Relaxed structures from a DFT study of interstitial Co in AlN (P63mc)

They can include metastable forms, forms that only their symmetry keeps from distorting, and reference structures, such as a clean host or a free molecule. Many lattices were held, and may come from another functional.

A supercell with the defect (36 Al, 1 Co and 36 N atoms, charge +1, net moment 2 μB), relaxed in r2SCAN:
73
Lattice="9.3154 0 0 4.6577 8.0673 0 0 0 9.952" pbc="T T T"
Al 6.21 1.794 0.01
Al 4.665 4.486 0.022
Al 7.755 4.486 0.022
Al 6.21 7.162 0.022
Al 9.314 7.17 0.01
Al 12.422 7.17 0.01
Co 1.552 2.689 0.97
N 3.135 1.771 1.907
N 6.208 1.789 1.905
N 9.28 1.772 1.907
N 4.665 4.485 1.915
N 7.751 4.485 1.915
N 10.866 4.517 1.907
N 6.208 7.158 1.915
N 9.315 7.17 1.905
N 12.417 7.17 1.905
Al 4.671 0.888 2.509
Al 7.749 0.888 2.509
Al 6.21 3.585 2.505
Al 4.657 6.274 2.505
Al 7.763 6.275 2.505
Al 10.868 6.289 2.509
Al 1.552 0.841 2.554
Al 3.152 3.612 2.554
Al 9.268 3.612 2.554
N 1.555 0.896 4.424
N 4.659 0.899 4.4
N 7.766 0.899 4.4
N 3.109 3.588 4.424
N 6.213 3.591 4.399
N 9.316 3.588 4.424
N 4.663 6.275 4.399
N 7.762 6.275 4.399
N 10.87 6.276 4.4
Al 3.11 1.79 5
Al 6.21 1.799 4.977
Al 9.311 1.79 5
Al 4.666 4.487 5.003
Al 7.755 4.487 5.003
Al 10.868 4.488 5
Al 6.21 7.161 5.003
Al 9.311 7.168 4.977
Al 12.426 7.168 4.977
N 3.106 1.788 6.903
N 6.208 1.799 6.865
N 9.309 1.788 6.903
N 4.656 4.48 6.899
N 7.76 4.48 6.899
N 10.866 4.484 6.903
N 6.208 7.168 6.899
N 9.306 7.164 6.865
N 12.426 7.164 6.865
Al 4.677 0.885 7.429
Al 7.743 0.885 7.429
Al 10.868 6.297 7.429
Al 1.552 0.894 7.469
Al 3.107 3.586 7.469
Al 6.21 3.584 7.478
Al 9.313 3.587 7.469
Al 4.656 6.275 7.478
Al 7.764 6.275 7.478
N 4.721 0.863 9.323
N 7.705 0.863 9.323
N 10.87 6.346 9.323
N 1.555 0.905 9.389
N 3.102 3.584 9.389
N 6.213 3.583 9.379
N 9.323 3.584 9.389
N 4.657 6.278 9.379
N 7.769 6.279 9.379
Al 3.232 1.72 9.861
Al 9.189 1.72 9.861
Al 10.868 4.628 9.861

A supercell with the defect (96 Al, 1 Co and 96 N atoms, charge +1, net moment 2 μB), relaxed in r2SCAN:
193
Lattice="12.4205 0 0 6.2102 10.7565 0 0 0 14.928" pbc="T T T"
Al 6.239 1.792 0.007
Al 9.287 1.792 0.007
Al 4.669 4.489 0.018
Al 7.763 4.484 0.008
Al 10.856 4.489 0.018
Al 6.212 7.17 0.008
Al 9.314 7.17 0.008
Al 12.407 7.196 0.007
Al 15.539 7.196 0.007
Al 7.763 9.846 0.018
Al 10.883 9.835 0.007
Al 17.063 9.836 0.007
Al 13.973 9.86 0.003
Co 1.553 2.689 0.949
N 3.14 1.771 1.902
N 6.214 1.791 1.904
N 9.311 1.791 1.904
N 12.385 1.772 1.902
N 4.671 4.489 1.913
N 7.762 4.482 1.906
N 10.854 4.489 1.913
N 13.972 4.522 1.902
N 6.21 7.17 1.906
N 9.315 7.17 1.906
N 12.419 7.175 1.904
N 15.526 7.174 1.904
N 7.763 9.843 1.913
N 10.871 9.857 1.904
N 13.973 9.86 1.904
N 17.075 9.857 1.904
Al 1.553 0.84 2.547
Al 4.678 0.885 2.509
Al 7.763 0.893 2.502
Al 10.848 0.885 2.509
Al 3.154 3.613 2.547
Al 6.22 3.584 2.503
Al 9.306 3.584 2.503
Al 12.372 3.614 2.547
Al 4.661 6.283 2.503
Al 7.763 6.275 2.499
Al 10.864 6.283 2.503
Al 13.973 6.298 2.509
Al 6.205 8.956 2.503
Al 9.321 8.956 2.503
Al 12.424 8.965 2.502
Al 15.523 8.965 2.502
N 1.553 0.895 4.415
N 4.66 0.896 4.401
N 7.763 0.897 4.397
N 10.867 0.896 4.4
N 3.107 3.587 4.415
N 6.21 3.585 4.399
N 9.316 3.585 4.399
N 12.42 3.587 4.415
N 4.657 6.275 4.399
N 7.763 6.275 4.396
N 10.869 6.275 4.399
N 13.974 6.277 4.401
N 6.21 8.965 4.399
N 9.316 8.965 4.399
N 12.421 8.964 4.397
N 15.526 8.964 4.397
Al 3.111 1.789 5.003
Al 6.212 1.793 4.993
Al 9.313 1.793 4.993
Al 12.415 1.789 5.003
Al 4.666 4.487 5.001
Al 7.763 4.483 4.99
Al 10.86 4.487 5.001
Al 13.973 4.488 5.003
Al 6.211 7.17 4.99
Al 9.314 7.17 4.99
Al 12.419 7.173 4.993
Al 15.527 7.173 4.993
Al 7.763 9.85 5.001
Al 10.869 9.858 4.993
Al 13.973 9.86 4.988
Al 17.077 9.858 4.993
N 3.104 1.792 6.896
N 6.209 1.793 6.888
N 9.316 1.793 6.888
N 12.42 1.792 6.896
N 4.657 4.481 6.893
N 7.762 4.482 6.885
N 10.868 4.481 6.893
N 13.973 4.481 6.896
N 6.21 7.17 6.886
N 9.314 7.17 6.886
N 12.42 7.169 6.888
N 15.525 7.169 6.888
N 7.762 9.86 6.893
N 10.866 9.86 6.888
N 13.973 9.86 6.881
N 17.079 9.86 6.888
Al 1.553 0.895 7.485
Al 4.659 0.896 7.48
Al 7.763 0.895 7.471
Al 10.867 0.896 7.48
Al 3.106 3.586 7.485
Al 6.212 3.587 7.477
Al 9.313 3.587 7.477
Al 12.42 3.586 7.485
Al 4.66 6.276 7.477
Al 7.763 6.275 7.476
Al 10.866 6.276 7.477
Al 13.973 6.276 7.48
Al 6.21 8.961 7.477
Al 9.315 8.961 7.477
Al 12.422 8.964 7.471
Al 15.524 8.964 7.471
N 1.553 0.898 9.386
N 4.658 0.897 9.379
N 7.763 0.895 9.365
N 10.868 0.897 9.379
N 3.105 3.585 9.386
N 6.211 3.589 9.374
N 9.315 3.589 9.373
N 12.422 3.586 9.386
N 4.661 6.274 9.373
N 7.763 6.275 9.374
N 10.866 6.274 9.373
N 13.973 6.275 9.379
N 6.213 8.962 9.373
N 9.314 8.962 9.374
N 12.422 8.965 9.366
N 15.525 8.965 9.365
Al 6.216 1.796 9.95
Al 9.31 1.796 9.95
Al 12.415 7.174 9.95
Al 15.531 7.174 9.95
Al 10.868 9.854 9.95
Al 17.078 9.854 9.95
Al 3.107 1.792 9.965
Al 12.418 1.792 9.965
Al 4.661 4.484 9.962
Al 7.763 4.484 9.962
Al 10.865 4.484 9.962
Al 13.973 4.484 9.965
Al 6.212 7.17 9.962
Al 9.313 7.17 9.962
Al 7.763 9.857 9.962
Al 13.973 9.86 9.953
N 6.219 1.797 11.845
N 9.306 1.798 11.845
N 12.411 7.176 11.845
N 15.534 7.176 11.846
N 10.868 9.849 11.845
N 17.078 9.849 11.845
N 3.111 1.788 11.878
N 12.413 1.788 11.878
N 4.657 4.481 11.866
N 7.762 4.483 11.862
N 10.868 4.481 11.866
N 13.973 4.489 11.878
N 6.211 7.17 11.862
N 9.314 7.17 11.862
N 7.762 9.86 11.866
N 13.973 9.86 11.853
Al 1.553 0.892 12.44
Al 4.686 0.88 12.403
Al 7.763 0.895 12.437
Al 10.839 0.88 12.403
Al 3.108 3.587 12.44
Al 6.213 3.585 12.445
Al 9.312 3.585 12.445
Al 12.417 3.587 12.44
Al 4.659 6.277 12.445
Al 7.763 6.275 12.448
Al 10.867 6.277 12.445
Al 13.973 6.307 12.403
Al 6.209 8.961 12.445
Al 9.317 8.961 12.445
Al 12.421 8.964 12.437
Al 15.525 8.964 12.437
N 4.736 0.851 14.3
N 7.763 0.892 14.337
N 10.791 0.852 14.3
N 6.21 3.582 14.348
N 9.317 3.582 14.348
N 4.655 6.276 14.348
N 7.763 6.275 14.348
N 10.872 6.276 14.348
N 13.973 6.365 14.3
N 6.208 8.967 14.348
N 9.318 8.967 14.348
N 12.425 8.966 14.337
N 15.522 8.966 14.337
N 1.553 0.903 14.363
N 3.1 3.583 14.363
N 12.426 3.583 14.363
Al 3.243 1.712 14.835
Al 12.282 1.713 14.835
Al 13.973 4.641 14.835

A supercell with the defect (36 Al, 1 Co and 36 N atoms, charge +1, net moment 2 μB), relaxed in HSE06 with r2SCAN's correction to the forces for the k-mesh:
73
Lattice="9.3133 0 0 4.6567 8.0656 0 0 0 9.9491" pbc="T T T"
Al 6.209 1.794 0.011
Al 4.663 4.485 0.021
Al 7.755 4.485 0.021
Al 6.209 7.162 0.021
Al 9.312 7.169 0.011
Al 12.42 7.169 0.011
Co 1.553 2.689 0.941
N 3.132 1.773 1.909
N 6.206 1.788 1.905
N 9.281 1.773 1.909
N 4.664 4.484 1.914
N 7.749 4.484 1.914
N 10.863 4.513 1.909
N 6.206 7.156 1.914
N 9.312 7.168 1.905
N 12.414 7.168 1.905
Al 4.669 0.889 2.509
Al 7.749 0.889 2.509
Al 6.209 3.584 2.505
Al 4.656 6.273 2.505
Al 7.761 6.273 2.505
Al 10.865 6.287 2.509
Al 1.552 0.841 2.551
Al 3.152 3.612 2.552
Al 9.266 3.612 2.552
N 1.555 0.896 4.422
N 4.658 0.899 4.399
N 7.764 0.899 4.399
N 3.109 3.588 4.423
N 6.211 3.591 4.398
N 9.314 3.588 4.422
N 4.662 6.273 4.398
N 7.76 6.273 4.398
N 10.868 6.274 4.399
Al 3.109 1.79 4.999
Al 6.209 1.798 4.974
Al 9.309 1.79 4.999
Al 4.665 4.486 5.002
Al 7.753 4.486 5.002
Al 10.866 4.486 4.999
Al 6.209 7.16 5.002
Al 9.308 7.166 4.974
Al 12.423 7.167 4.975
N 3.105 1.788 6.902
N 6.206 1.799 6.863
N 9.307 1.788 6.902
N 4.654 4.479 6.898
N 7.758 4.479 6.898
N 10.863 4.483 6.902
N 6.206 7.167 6.897
N 9.303 7.163 6.863
N 12.423 7.163 6.863
Al 4.677 0.884 7.425
Al 7.741 0.884 7.425
Al 10.865 6.296 7.425
Al 1.552 0.893 7.469
Al 3.106 3.586 7.469
Al 6.209 3.583 7.475
Al 9.311 3.586 7.469
Al 4.655 6.273 7.475
Al 7.762 6.273 7.475
N 4.722 0.862 9.32
N 7.701 0.862 9.32
N 10.868 6.347 9.32
N 1.555 0.906 9.389
N 3.1 3.582 9.389
N 6.211 3.583 9.376
N 9.323 3.583 9.389
N 4.655 6.277 9.376
N 7.767 6.277 9.376
Al 3.236 1.716 9.86
Al 9.182 1.717 9.86
Al 10.865 4.633 9.86

A supercell with the defect (36 Al, 1 Co and 36 N atoms, charge +1, net moment 2 μB), relaxed in PBEsol with r2SCAN's correction to the forces for the k-mesh:
73
Lattice="9.3391 0 0 4.6695 8.0879 0 0 0 9.9644" pbc="T T T"
Al 6.226 1.799 0.009
Al 4.677 4.498 0.022
Al 7.776 4.498 0.022
Al 6.226 7.181 0.022
Al 9.338 7.188 0.009
Al 12.454 7.188 0.009
Co 1.555 2.695 1.004
N 3.14 1.778 1.903
N 6.223 1.794 1.908
N 9.306 1.777 1.903
N 4.678 4.497 1.918
N 7.77 4.497 1.918
N 10.894 4.525 1.902
N 6.224 7.175 1.918
N 9.338 7.187 1.908
N 12.448 7.187 1.908
Al 4.68 0.892 2.509
Al 7.771 0.891 2.509
Al 6.226 3.594 2.508
Al 4.669 6.291 2.508
Al 7.783 6.291 2.508
Al 10.895 6.303 2.509
Al 1.556 0.843 2.555
Al 3.161 3.622 2.555
Al 9.291 3.622 2.555
N 1.559 0.9 4.431
N 4.671 0.902 4.404
N 7.787 0.902 4.404
N 3.117 3.598 4.43
N 6.229 3.601 4.406
N 9.341 3.598 4.43
N 4.676 6.291 4.406
N 7.782 6.291 4.406
N 10.898 6.291 4.404
Al 3.118 1.795 5.005
Al 6.226 1.804 4.979
Al 9.335 1.795 5.005
Al 4.678 4.498 5.008
Al 7.775 4.498 5.009
Al 10.896 4.499 5.006
Al 6.226 7.18 5.009
Al 9.334 7.186 4.979
Al 12.458 7.186 4.979
N 3.113 1.793 6.913
N 6.223 1.804 6.872
N 9.333 1.793 6.913
N 4.667 4.491 6.909
N 7.78 4.491 6.91
N 10.893 4.494 6.913
N 6.223 7.187 6.91
N 9.328 7.182 6.872
N 12.457 7.182 6.872
Al 4.689 0.886 7.436
Al 7.761 0.886 7.436
Al 10.895 6.314 7.436
Al 1.556 0.897 7.48
Al 3.115 3.595 7.479
Al 6.226 3.593 7.486
Al 9.337 3.595 7.48
Al 4.668 6.291 7.486
Al 7.784 6.291 7.486
N 4.734 0.865 9.333
N 7.723 0.865 9.332
N 10.898 6.364 9.333
N 1.559 0.91 9.408
N 3.109 3.593 9.407
N 6.229 3.593 9.391
N 9.349 3.592 9.407
N 4.669 6.295 9.391
N 7.788 6.295 9.392
Al 3.237 1.727 9.873
Al 9.215 1.726 9.872
Al 10.896 4.636 9.873
